trigonal CoNiPd (No. 156)
functional: DFT-PBEsol
stiffness matrix element C12: 155.1 GPa
stiffness matrix element C13: 127.4 GPa
stiffness matrix element C33: 391.1 GPa
stiffness matrix element C44: 84.45 GPa
largest local spin magnetic moment μ$_{spin}$: 1.859 μB

trigonal Ga$_{3}$InS$_{2}$Se$_{2}$ (No. 156), $\mathrm{Cl_{Se}}$ (site 2 of 2), 1 in 8
functional: DFT (LDA)
remark: doubtful
total spin moment m$_{s}$ of the cell: 0.352 μB
largest local spin magnetic moment μ$_{spin}$: 0.020 μB

Sc6B2TlSn (Fm-3m)
functional: DFT-PBEsol
D(E) averaged from about 0.4 eV below to about 0.4 eV above E$_{F}$: 0.528 states/eV per atom
mixing enthalpy with respect to Pm-3m Sc$_{3}$BSn and Pm-3m Sc$_{3}$BTl: -5.652 meV atom⁻¹

tetragonal AgAl (No. 123)
functional: DFT-PBE
D(E) averaged from about 0.4 eV below to about 0.4 eV above E$_{F}$: 0.314 states/eV per atom

cubic Ni$_{2}$Si (110) surface (No. 225), 13.2 Å film
functional: DFT-PBEsol
theoretical band gap: 0.00 eV
experiment: bulk Ni2Si (Pnma): band gap = 0 eV (metallic, no gap)

tetradymite-type Bi$_{2}$Se$_{2}$Te, sheet, 2 layers
functional: HSE06@PBE
theoretical band gap: 1.15 eV
experiment: bulk Bi2Se2Te (alloy, R-3m): band gap = 0.25 eV (ARPES at 10-80 K)

monoclinic Al$_{4}$O$_{8}$SnZn (No. 12), $\mathrm{N_{O}}$ (next to 3 Al), 12.5% N
functional: DFT (LDA)
theoretical largest gap near E$_{F}$: 1.724 eV
theoretical occupied-unoccupied gap: 0.000 eV

rhombohedral In$_{2}$O$_{3}$ (No. 160), $\mathrm{Ge_{In}}$ (5-fold site), 1 in 14
functional: DFT-r2SCAN
a-axis length: 3.487 Å
lattice parameter c: 18.79 Å
average distance from the impurity site to the 5 nearest atoms: 1.860 Å
per-atom volume change ΔV/V$_{0}$: -1.775 %

orthorhombic GeSi$_{5}$ (100) surface (No. 44), 7.8 Å film, hydrogen-capped
functional: DFT-r2SCAN
slab thickness between the outermost non-H nuclei: 5.799 Å
shortest distance between non-H atoms: 2.341 Å

monoclinic AlIn$_{2}$N$_{6}$Sc$_{3}$ (No. 12)
functional: vdW-DF2
formation energy per atom: -1.17 eV per atom

Co, (001) film, about 10 Å thick, with Pt for the outermost Co
functional: rVV10
remark: doubtful
D(E) averaged from about 0.2 eV below to about 0.2 eV above E$_{F}$: 1.241 states/eV per atom
spin polarization near the Fermi level: -56.60 %
largest local spin magnetic moment μ$_{spin}$: 1.660 μB

tetragonal Al$_{2}$GeNa$_{2}$Si (No. 99), neutral $\mathrm{V_{Na}}$ (next to 4 Al, 1 Ge, 4 Na and 4 Si), 24-atom cell, from the pure elements
functional: DFT (LDA)
remark: doubtful: it includes the strain energy of another functional's geometry
defect formation enthalpy ΔH$_{f}$: 1.11 eV

tetragonal As$_{2}$Fe$_{2}$Sr (101) surface (No. 139), 3.7 Å film
functional: DFT-PBEsol
mean nearest-neighbour distance: 2.435 Å
vertical distance between the film's topmost and bottommost nuclei: 3.401 Å
smallest interatomic separation: 2.251 Å

Ti4AlC2As (P-6m2)
functional: DFT (LDA)
D(E) averaged from about 0.4 eV below to about 0.4 eV above E$_{F}$: 0.506 states/eV per atom

In$_{12}$SSe$_{10}$Te, sheet
functional: DFT-PBEsol
mean nearest-neighbour distance: 2.625 Å
height difference Δz between the highest and lowest atoms: 5.628 Å
a-axis length: 6.914 Å
cell length b: 11.99 Å
average distance between S and its 3 nearest neighbours: 2.528 Å
average distance between Te and its 3 nearest neighbours: 2.806 Å

hexagonal Be (11-20) surface (No. 194), 13.6 Å film
functional: DFT-r2SCAN
theoretical band gap: 0.00 eV
experiment: bulk Be (P63/mmc): band gap = 0 eV (a metal, no gap)

tetragonal AlAs$_{3}$In$_{2}$ (No. 119), $\mathrm{P_{As}}$ (next to 2 Al and 2 In), 1 in 15
functional: PBE+D3
remark: doubtful: it includes the strain energy of another functional's geometry
substitution energy: -0.07 eV

Ga4P3As (Pmm2), Sn substituting for Ga (next to 4 P), 6.25% Sn
functional: revPBE
theoretical largest gap near E$_{F}$: 0.760 eV
theoretical occupied-unoccupied gap: 0.000 eV
experiment: GaP0.75As0.25 (alloy, F-43m): band gap = 2.12 eV (300 K, indirect, single-crystal epitaxial film, optical measurement)

vacancy-ordered double perovskite Cs2PbCl6 (Fm-3m), Sb substituting for Pb, 1 in 4
functional: PBE+D3(BJ)
substitution energy: -0.39 eV

B11SiAs2 (P1), far pair
functional: RPBE
remark: doubtful: it includes the strain energy of another functional's geometry
defect pairing energy (negative when pairing is favourable): 1.117 eV

B2 GdZn (110) surface, 7.7 Å film
functional: DFT-PBE
magnetic moment per atom: 3.69 μ_B/atom

CrTiHfN3 (Imm2)
functional: r2SCAN+rVV10
magnetic moment per atom: 0.38 μ_B/atom

cubic CrO$_{6}$Sr$_{2}$V (No. 225), neutral $\mathrm{v_{Cr}}$, 40-atom cell, from the pure elements
functional: DFT-PBE
remark: doubtful
defect formation enthalpy ΔH$_{f}$: 4.90 eV

WC-type NNb (11-20) surface, 7.4 Å film
functional: DFT-r2SCAN
D(E) averaged from about 0.2 eV below to about 0.2 eV above E$_{F}$: 0.515 states/eV per atom

orthorhombic Co$_{3}$Cu$_{2}$ (001) surface (No. 71), 6.3 Å film
functional: DFT-PBE
mean nearest-neighbour distance: 2.457 Å
vertical distance between the film's topmost and bottommost nuclei: 4.964 Å
smallest interatomic separation: 2.419 Å

orthorhombic HInO$_{2}$ (No. 31)
functional: DFT (LDA)
remark: doubtful
smallest interatomic separation: 1.149 Å

trigonal HfSe$_{4}$Ti (No. 164), $\mathrm{Zr_{Ti}}$, 1 in 4
functional: DFT-PBE
D(E) averaged from about 0.4 eV below to about 0.4 eV above E$_{F}$: 0.192 states/eV per atom

tetragonal HfO$_{8}$Ti$_{2}$Zr (No. 82)
functional: DFT-PBE
a-axis length: 4.986 Å
lattice parameter c: 10.56 Å
D$_{calc}$: 6.243 g/cm^3
mean nearest-neighbour distance: 1.904 Å
average distance between Zr and its 8 nearest neighbours: 2.221 Å

cubic CrTaV$_{4}$ (No. 216), neutral $\mathrm{H_{i}}$, 24-atom cell, from the pure elements
functional: DFT (LDA)
remark: doubtful: it includes the strain energy of another functional's geometry
defect formation enthalpy ΔH$_{f}$: -0.84 eV

trigonal CHfMo (No. 157), $\mathrm{N_{C}}$ (site 1 of 2), 1 in 9
functional: DFT-PBEsol
D(E) averaged from about 0.4 eV below to about 0.4 eV above E$_{F}$: 0.488 states/eV per atom

Heusler AlFe$_{2}$V
functional: DFT-PBEsol
theoretical band gap: 0.00 eV

3R-NbSe$_{2}$, sheet, 3 layers
functional: DFT-PBEsol
D(E) averaged from about 0.2 eV below to about 0.2 eV above E$_{F}$: 0.868 states/eV per atom